Simulation summary

crystal	space group	case	theory	remark	result	measured
In1 Li1 Se1	P4/mmm	-	GGA-PBE	-	crystal density 4.302 g cm⁻³; mean distance to the closest neighbouring atom 2.686 Å; unit cell dimension a 3.744 Å; c 5.527 Å; average distance from the Li site to its 4 nearest neighbors 2.647 Å	-
Fe1 S1	P4/nmm	-	GGA-PBE	not the ground state	crystal density 4.721 g cm⁻³; mean distance to the closest neighbouring atom 2.184 Å; unit cell dimension a 3.119 Å; c 6.357 Å; average distance from the Fe site to its 6 nearest neighbors 2.362 Å	density 4.3 g/cm³ (mackinawite, natural mineral, minor Ni, calculated from X-ray cell), a = 3.678 Å (mackinawite)
Cr1 Mo1 N2	P-6m2	-	GGA-PBEsol	not the ground state	crystal density 8.162 g cm⁻³; mean distance to the closest neighbouring atom 2.069 Å; unit cell dimension a 2.820 Å; c 5.198 Å; average distance from the Cr site to its 6 nearest neighbors 2.054 Å	-
hcp Cu	P63/mmc	-	GGA-PBE	-	crystal density 8.790 g cm⁻³; mean distance to the closest neighbouring atom 2.559 Å; unit cell dimension a 2.559 Å; c 4.233 Å; average distance from the Cu site to its 12 nearest neighbors 2.570 Å	Cu (phase not stated): density 8.96 g/cm³ (cubic)
Ge1 H3 Zr1	Cmcm	-	GGA-PBE	-	crystal density 5.342 g cm⁻³; mean distance to the closest neighbouring atom 1.899 Å; unit cell dimension a 3.605 Å; b-axis length 10.38 Å; c 5.544 Å; average distance from the Ge site to its 2 nearest neighbors 1.825 Å	-
Ni3 Si1	Pm-3m	-	GGA-PBEsol	-	crystal density 8.173 g cm⁻³; mean distance to the closest neighbouring atom 2.448 Å; unit cell dimension a 3.462 Å; average distance from the Si site to its 12 nearest neighbors 2.448 Å	density 7.91 g/cm³ (X-ray), a = 3.5 Å (L1_2)
wurtzite BP	P63mc	-	GGA-PBEsol	-	crystal density 3.005 g cm⁻³; mean distance to the closest neighbouring atom 1.952 Å; unit cell dimension a 3.179 Å; c 5.275 Å; average distance from the B site to its 4 nearest neighbors 1.957 Å	BP (sphalerite, F-43m): density 2.97 g/cm³ (theoretical (X-ray) density)
In7 P1	P-6m2	-	GGA-PBEsol	-	crystal density 7.222 g cm⁻³; mean distance to the closest neighbouring atom 3.177 Å; unit cell dimension a 6.435 Å; c 5.352 Å; average distance from the P site to its 12 nearest neighbors 3.221 Å	-
PbHgS2	P3m1	-	rVV10	-	crystal density 6.260 g cm⁻³; mean distance to the closest neighbouring atom 2.668 Å; unit cell dimension a 4.281 Å; c 7.886 Å; average distance from the S site to its first coordination shell 2.695 Å	-
CoNiSi4	P4/mmm	-	GGA-PBE	-	crystal density 4.895 g cm⁻³; mean distance to the closest neighbouring atom 2.322 Å	-
C2 Si1 V1	P3m1	-	r²SCAN	-	crystal density 3.937 g cm⁻³; mean distance to the closest neighbouring atom 1.901 Å; unit cell dimension a 3.110 Å; c 10.38 Å; average distance from the V site to its 4 nearest neighbors 1.943 Å	-
ordered Zr<sub>0.5</sub>Ti<sub>0.5</sub>Si	Cmmm	-	DFT-LDA	-	crystal density 5.212 g cm⁻³; mean distance to the closest neighbouring atom 2.613 Å; unit cell dimension a 3.711 Å; b-axis length 4.419 Å; c 7.587 Å; average distance from the Zr site to its 12 nearest neighbors 2.871 Å	-
wurtzite AlAs	-	-	GGA-PBEsol	-	crystal density 3.692 g cm⁻³; unit cell dimension a 4.009 Å; c 6.587 Å; average distance from the Al site to its 4 nearest neighbors 2.460 Å	AlAs (F-43m): density 3.73 g/cm³ (300 K)
ordered MgSe<sub>0.25</sub>Te<sub>0.75</sub>	R3m	-	GGA-PBEsol	-	crystal density 3.686 g cm⁻³; mean distance to the closest neighbouring atom 2.702 Å; unit cell dimension a 4.462 Å; c 43.82 Å; average distance from the Mg site to its 4 nearest neighbors 2.737 Å	-
orthorhombic TlI	-	-	r²SCAN	-	crystal density 6.836 g cm⁻³; mean distance to the closest neighbouring atom 3.346 Å; unit cell dimension a 4.671 Å; b-axis length 13.10 Å; c 5.258 Å; average distance from the Tl site to its 7 nearest neighbors 3.606 Å	density 7.07 g/cm³ (α, rhombic, 293 K), a = 4.582, b = 12.92, c = 5.251 Å (diffraction, on the paper's own axes)
Sc2SeTe2	Cm	-	PBE+D3(BJ)	-	crystal density 5.859 g cm⁻³; mean distance to the closest neighbouring atom 2.827 Å; unit cell dimension a 15.63 Å; b-axis length 3.727 Å; c 8.301 Å; β (conventional cell) 96.27 deg	-
GaScAl2N4	R-3m	-	GGA-PBEsol	-	crystal density 5.008 g cm⁻³; mean distance to the closest neighbouring atom 2.082 Å; unit cell dimension a 2.979 Å; c 29.07 Å; average distance from the Ga site to its 6 nearest neighbors 2.120 Å	-
Ca5Cl2Br8	P4/n	-	GGA-PBEsol	-	crystal density 3.802 g cm⁻³; mean distance to the closest neighbouring atom 2.890 Å; unit cell dimension a 10.93 Å; c 6.662 Å; average distance from the Ca site to its 8 nearest neighbors 2.997 Å	-
Br2 Mo1 N2 Nb1	P-6m2	-	PBE+D3(BJ)	-	crystal density 6.727 g cm⁻³; mean distance to the closest neighbouring atom 2.370 Å; unit cell dimension a 3.143 Å; c 10.87 Å; average distance from the Br site to its 3 nearest neighbors 2.622 Å	-
ZrSiTe	P4/nmm	-	GGA-PBE	-	crystal density 5.965 g cm⁻³; mean distance to the closest neighbouring atom 2.792 Å; unit cell dimension a 3.691 Å; c 10.09 Å; average distance from the Si site to its 8 nearest neighbors 2.716 Å	density 6.309 g/cm³ (tetragonal, X-ray density from lattice parameters), a = 3.7, c = 9.51 Å
Li2 O7 Pb1 Sb2	I4/mmm	-	GGA-PBE	-	crystal density 6.441 g cm⁻³; mean distance to the closest neighbouring atom 2.064 Å; unit cell dimension a 4.006 Å; c 18.52 Å; average distance from the Sb site to its 6 nearest neighbors 2.011 Å	-
Mo6 Ni1 S8	R-3	-	GGA-PBEsol	-	crystal density 5.806 g cm⁻³; mean distance to the closest neighbouring atom 2.344 Å; unit cell dimension a 9.250 Å; c 10.31 Å; average distance from the S site to its 4 nearest neighbors 2.407 Å	-
cubic CsPbCl3	Pm-3m	+1.6% biaxial strain in the (001) plane	GGA-PBE	-	crystal density 3.846 g cm⁻³; mean distance to the closest neighbouring atom 3.117 Å; minimum first-shell distance around Cs 4.071 Å; longest center-to-vertex distance in the Cs coordination polyhedron 4.113 Å; strain perpendicular to the (001) plane -0.502 %	unstrained CsPbCl3 (cubic perovskite, Pm-3m): density 4.168 g/cm³ (323 K, X-ray density)
ordered Hf<sub>0.75</sub>Zr<sub>0.25</sub>S<sub>2</sub>	P-4m2	-	GGA-PBEsol	-	crystal density 6.154 g cm⁻³; mean distance to the closest neighbouring atom 2.524 Å; unit cell dimension a 4.346 Å; c 12.62 Å; average distance from the S site to its 2 nearest neighbors 2.524 Å	-
Ag1 Na1 O1	P4/mmm	-	GGA-PBEsol	-	crystal density 5.287 g cm⁻³; mean distance to the closest neighbouring atom 2.147 Å; unit cell dimension a 3.372 Å; c 4.056 Å; average distance from the Na site to its 2 nearest neighbors 2.385 Å	-
C2 Si1 Ti1	P3m1	P3m1 order with 38% unlike pairs	GGA-PBEsol	-	crystal density 3.585 g cm⁻³; mean distance to the closest neighbouring atom 1.925 Å; unit cell dimension a 3.197 Å; c 20.93 Å	-
Bi1 Sb1 Se1 Te2	R3m	-	PBE+D3(BJ)	-	crystal density 7.192 g cm⁻³; mean distance to the closest neighbouring atom 3.018 Å; unit cell dimension a 4.242 Å; c 29.55 Å; average distance from the Bi site to its 6 nearest neighbors 3.058 Å	-
A15 Nb<sub>3</sub>Ir	-	-2.4% biaxial strain in the (001) plane	r²SCAN	-	crystal density 11.87 g cm⁻³; mean distance to the closest neighbouring atom 2.609 Å; minimum first-shell distance around Ir 2.809 Å; longest center-to-vertex distance in the Ir coordination polyhedron 2.896 Å; strain perpendicular to the (001) plane 1.458 %	unstrained Nb3Ir (Pm-3n): density 11.52 g/cm³
Cd3 Pd1	Pm-3m	+1.5% uniaxial strain along [001]	GGA-PBEsol	-	crystal density 10.21 g cm⁻³; mean distance to the closest neighbouring atom 2.922 Å; minimum first-shell distance around Pd 2.922 Å; longest center-to-vertex distance in the Pd coordination polyhedron 2.955 Å; average transverse strain -0.675 %	-
Y2Ga3AlN6	P3m1	-	GGA-PBEsol	-	crystal density 6.351 g cm⁻³; mean distance to the closest neighbouring atom 2.181 Å; unit cell dimension a 3.157 Å; c 15.09 Å; average distance from the Y site to its 6 nearest neighbors 2.320 Å	-
Ni	Fm-3m	-	GGA-PBE	doubtful	crystal density 8.948 g cm⁻³	density 8.9 g/cm³ (fibre)
La2ScAlO6	P4/mmm	-	GGA-PBEsol	-	crystal density 6.211 g cm⁻³; mean distance to the closest neighbouring atom 2.069 Å; unit cell dimension a 3.927 Å; c 7.727 Å; average distance from the Sc site to its 6 nearest neighbors 1.991 Å	-